Computed values

yttrium niobate in P2/c, no. 13, (0 0 1) face, t_film = 5.3 Å; DFT (LDA); electron affinity (EA): 3.46 eV
chalcopyrite cadmium tin arsenide, (1 1 0) face, t_film = 8.6 Å; SCAN (remark: doubtful: it includes the strain energy of another functional's geometry); surface energy γ: 0.56 J m⁻²
ordered NbTe0.25S0.75Se, isolated sheet; DFT (LDA); D(E) averaged from about 0.4 eV below to about 0.4 eV above EF: 0.515 states/eV per atom
Cu3In2AlO6 in P-3m1, neutral Cu-on-Al antisite, 48-atom cell, from the pure elements; DFT-PBEsol; energy of formation: 5.62 eV
lithium nitrate in R-3c, no. 167, neutral missing N atom, 40 atoms per supercell; DFT-PBEsol; mean outward displacement of first-shell atoms from the defect site: -0.361 Å; greatest distance moved by any host atom: 1.185 Å
GeTiO4 in P321, no. 150; PBEsol0; theoretical bandgap: 6.28 eV
NiCoGeSi in P21, no. 4, (1 0 0) face, t_film = 13.7 Å; DFT-r2SCAN; D(E) averaged from about 0.2 eV below to about 0.2 eV above EF: 0.433 states/eV per atom
Mo4SSe7 in Cm; DFT-PBEsol; reciprocal of the direction-averaged inverse hole effective mass: 0.898 m0
ordered Ga0.5Al0.5As0.5Sb0.5 in R3m, no. 160, neutral missing Al atom, 28-atom supercell, elemental reference states; MACE-MPA-0 (machine-learned potential); energy of formation: 1.56 eV
AlGa2P3 in I-4m2, no. 119, (1 0 0) face, t_film = 7.7 Å; DFT-PBEsol; mean nearest-neighbour distance: 2.332 Å; distance between the top and bottom atomic planes of the slab: 6.245 Å; shortest interatomic distance d_min: 2.317 Å
M'-lutetium tantalate; DFT-PBEsol; εs: 18.0 [measured: static permittivity = 16.2 (M'-type fergusonite, P2/a, ceramic, 300 K, infrared reflectivity fit)]
NiPt2Fe in Pmmm, no. 47, (1 1 0) face, t_film = 8.6 Å; PET-OMat-S (machine-learned potential); surface energy γ: 1.73 J m⁻²
ordered Sb2Se1.5Te1.5 in P-1, no. 2, neutral missing Te atom (3-fold site), 30-atom supercell, elemental reference states; r²SCAN+rVV10 (remark: doubtful: it includes the strain energy of another functional's geometry); energy of formation: 1.35 eV
magnesium silicon nitride in P3m1, no. 156; DFT-PBE; G_Hill: 81.45 GPa; polycrystalline Young's modulus (Hill): 206.6 GPa; stiffness matrix element C11: 284.1 GPa; stiffness matrix element C12: 102.6 GPa; stiffness matrix element C13: 63.34 GPa; stiffness matrix element C33: 309.1 GPa [measured: MgSiN2 (Pna21): shear modulus = 113 GPa (powder), Young's modulus = 281 GPa (ceramic)]
ordered Nb0.5Ta0.5C in P4/mmm, no. 123, (1 1 0) face, t_film = 9.0 Å; DFT-PBEsol; D(E) averaged from about 0.2 eV below to about 0.2 eV above EF: 0.418 states/eV per atom
Ga5P4As in Imm2, (100) surface, 5.9 Å film; DFT-PBE; mean nearest-neighbour distance: 2.374 Å; distance between the top and bottom atomic planes of the slab: 4.548 Å; shortest interatomic distance d_min: 2.346 Å